First-principles data

* α-MnAs: HSEsol volume per atom 18 Å^3/atom [measured: MnAs (Pnma): volume 16.73 Å³/atom (diffraction)]